DFT results

formula	space group	case	functional	remark	result	observed
NbC	#187	-	HSE06	-	atomic volume 11.4 A^3/atom	NbC (Fm-3m): volume = 11.16 Å³/atom (diffraction)
C14H14N4O4	P-1	+3% biaxial strain in the (001) plane	r2SCAN+D3(BJ)	-	energy relative to the unstrained structure 0.804 meV/atom; average of the two in-plane principal stresses (tension taken as positive) 0.461 GPa	-
MgSbTe<sub>2</sub>I	#12	-	PET-OMAD-S (machine-learned potential)	-	lowest optical phonon frequency at Γ (imaginary shown as negative) 29.69 cm-1	-
Pb<sub>2</sub>SrCaSe<sub>4</sub>	#10	-	PBEsol	-	formation energy from the elements -1.27 eV atom⁻¹	-
Mn<sub>3</sub>CoIn<sub>4</sub>	#123	-	SOGGA	-	density of states N(E) averaged over approximately E<sub>F</sub> ± 0.2 eV 0.644 states/eV per atom; spin polarization P close to the Fermi level -18.92 %; maximum spin magnetic moment on a single atom 2.907 μ_B; E<sub>MCA</sub> (positive: easy axis, negative: easy plane) 0.213 meV/atom; MAE per unit volume (positive for easy-axis anisotropy) 2.161 MJ/m³; orbital magnetic moment of the most magnetic element 0.019 μ_B	-
TiNiPb	#63	-	PET-OMat-S (machine-learned potential)	-	formation energy from the elements -0.07 eV atom⁻¹	-
C<sub>20</sub>H<sub>10</sub>N<sub>2</sub>	#2	at 4 GPa	r2SCAN+D3(BJ)	-	cell parameter a 3.497 Å; length of lattice vector b 11.96 Å; lattice parameter c 12.94 Å; ρ 1.716 g/cm^3; ⟨d<sub>NN</sub>⟩ 1.168 Å; minimum distance from C to its nearest neighbors 1.076 Å	C20H10N2 (P-1): a = 3.79, b = 12.861, c = 13.503 Å (100 K, X-ray diffraction, on the paper's own axes)
C<sub>6</sub>Cl<sub>6</sub>	#14	-	rVV10	-	formation energy from the elements -0.19 eV atom⁻¹	formation enthalpy = -127.6 kJ/mol (298 K, quoted from CRC Handbook)
RuNb2Cr2N5	Imm2	-	HSE06	doubtful: it includes the strain energy of another functional's geometry	formation energy from the elements -0.60 eV atom⁻¹	-
YRuPt	#74	-	PBEsol	-	formation energy from the elements -0.71 eV atom⁻¹	-
Lu<sub>2</sub>ScAlO<sub>6</sub>	#12	-	PBEsol	without LO-TO splitting	highest-frequency Γ mode without LO–TO splitting 722 cm-1	-
ScBN<sub>2</sub>	#12	-	r2SCAN+rVV10	-	ρ 3.777 g/cm^3; ⟨d<sub>NN</sub>⟩ 1.646 Å; cell parameter a 11.15 Å; length of lattice vector b 2.699 Å; lattice parameter c 5.442 Å; β (conventional cell) 115.9 °	-
kagome FeGe	-	-	PBEsol+DMFT	-	max. long-lived d moment (PM state) 1.194 μ_B; maximum short-time (τ = 0) d-shell moment 2.016 μ_B; quasiparticle mass enhancement 2.932	-
LuRu2BP	Cmcm	-	HSE06	-	formation energy from the elements -0.84 eV atom⁻¹	-
Pt<sub>6</sub>Cu<sub>3</sub>AlIn<sub>2</sub>	#12	-	r2SCAN	-	incompressibility 197 GPa	-
A15 Nb3Ge	Pm-3n	-	AM05	-	density of states N(E) averaged over approximately E<sub>F</sub> ± 0.2 eV 1.436 states/eV per atom	-
Zr<sub>2</sub>Pt<sub>2</sub>Te<sub>3</sub>Se<sub>5</sub>	#6	+0.8% uniaxial strain along [010]	BEEF-vdW	doubtful: the gap is so narrow that the bands may be crossed or inverted	calculated lowest direct band-gap energy E<sub>dir</sub> 0.210 eV	-
double perovskite MgLa<sub>2</sub>GeO<sub>6</sub>	-	-2% biaxial strain in the (0001) plane	r2SCAN	-	energy relative to the unstrained structure 11.52 meV/atom; average of the two in-plane principal stresses (tension taken as positive) -7.697 GPa	-
ScAgSn2Se4	P-1	P2/m order	M11	-	calculated band gap E<sub>g</sub> 4.70 eV	-
Y<sub>6</sub>ScInN<sub>8</sub>	#10	-0.5% biaxial strain in the (100) plane	r2SCAN	-	energy relative to the unstrained structure 0.882 meV/atom; average of the two in-plane principal stresses (tension taken as positive) -1.837 GPa	-
Sr<sub>2</sub>CoZnO<sub>2</sub>S<sub>2</sub>	#156	on the lattice of Sr2CoZnO2Se2	PBEsol	-	total magnetic moment per atom 0.38 μB/atom	-
HfCr3C2N2	R-3m	-	HISS	not the ground state; doubtful	atomic volume 10.0 A^3/atom	-
AgCuAlInSe<sub>4</sub>	#82	-	r2SCAN+D3(BJ)	doubtful: it includes the strain energy of another functional's geometry	formation energy from the elements -0.60 eV atom⁻¹	-
La<sub>4</sub>Ni<sub>6</sub>Au<sub>2</sub>SiGe<sub>7</sub>	#121	-	PBEsol	-	density of states N(E) averaged over approximately E<sub>F</sub> ± 0.4 eV 0.564 states/eV per atom; shear modulus (VRH average) 57.70 GPa; VRH Young's modulus 149.9 GPa; C<sub>11</sub> 175.1 GPa; C<sub>12</sub> 91.50 GPa; C<sub>13</sub> 99.42 GPa	-